r2SCAN predicts that Ti5MoMn6 (#71) has a minimum optical phonon frequency ω_min at the Γ point (imaginary modes negative) of 156.4 cm-1.
r²SCAN+SOC gives a neutral Ge vacancy in Zr3CuAl3Ge2 (P-62m) (27-atom cell) an electronic density of states near the Fermi level (within about 0.4 eV) of 0.497 states/eV per atom.
mTASK predicts that a sheet of RaGa2Br6 (R3) (2 layers) has a calculated lowest direct bandgap of 4.759 eV.
PBEsol predicts that a Fe-for-Ag substitution in Ag2CO3 (disilver carbonate) (#11) (1/12 substitution) (remark: doubtful: the moment doesn't fit the electron count, so bands are partly filled on this k-mesh) has a calculated widest DOS gap near the Fermi level EF of 0.305 eV and a calculated E_LUMO − E_HOMO of 0.000 eV. In experiments on Ag2CO3 (P21/m), the optical gap is 2.36 eV (from a Tauc plot for an indirect gap, at an unstated temperature, by diffuse reflectance, on a powder).
HSE06 gives a (001)-oriented TaVSi surface (#62) (d_slab = 3.9 Å) a work function φ of 4.53 eV.
MACE-MPA-0 (machine-learned potential) gives Ni substituting for Au in Au2Zn3 (P-3m1) (1 in 18) a substitution energy of 0.19 eV.
PBEsol predicts that Ba6HfO8 (#225) has a V/N of 20.2 Å3/atom.
PET-OMat-S (machine-learned potential) gives a Zn-for-In substitution in Hf6FeIn2 (#189) (1/6 substitution) a substitution energy of 0.23 eV.
r2SCAN gives ScZrRuGa (P4mm) a lattice parameter along the a axis of 3.275 angstrom, a cell length c of 6.628 angstrom, a mass density of 7.169 g/cm³, a ⟨dNN⟩ of 2.818 angstrom and a separation of the closest pair of atoms of 2.797 angstrom.
BLYP predicts that Zr6NO (#148) has an electronic density of states near the Fermi level (within about 0.4 eV) of 0.747 states/eV per atom.
HSE06 gives a neutral missing Ta atom (site 7 of 7) in ordered Ta1.75Nb0.25C (#156) (supercell of 48 atoms) a calculated E_LUMO − E_HOMO of 0.000 eV.
PBEsol predicts that Cr substituting for Ta in Ta2N (P-31m) (1 in 18) has an electronic density of states near the Fermi level (within about 0.4 eV) of 0.435 states/eV per atom, an electron spin polarization in an energy window around EF of 4.44 %, a net spin magnetization integrated over the cell of 0.707 μB and a maximum local spin moment of 0.640 μB.
r2SCAN gives the (101) surface of AgCu4Zn5 (P4/mmm) (11.2 Å film) a specific surface energy of 1.43 J/m^2.
HSE06 predicts that a (100)-oriented HfPd2Cu surface (#139) (d_slab = 7.9 Å) has a work function φ of 4.12 eV.
PBEsol predicts that Hf4Pt4AlInSb2 (#82) has an isotropic shear modulus μ (Hill approximation) of 67.81 GPa, a polycrystalline Young's modulus (Hill) of 177.1 GPa, a highest zone-center phonon frequency of the computed cell of 294.0 cm-1, an alloy formation enthalpy from the I-42d parent compounds Hf2Pt2InSb and Hf2Pt2AlSb of -1.126 meV per atom, a VRH Poisson's ratio of 0.306 and a longitudinal wave speed cL in a polycrystal of 4.373 km/s.
vdW-DF-cx gives Sc3Ru2Ni (#123) (remark: doubtful: it includes the strain energy of another functional's geometry) a formation enthalpy of -0.57 eV/atom.